How well do first-principles methods describe Sr3Co2O6 (R-3c)?

### Net moment
| source | value | notes |
|---|---|---|
| lab | 0.4091 μB | saturation moment per atom, powder, in a saturating field, SQUID magnetometry |
| r2SCAN+U | 0 μB/atom | calculated |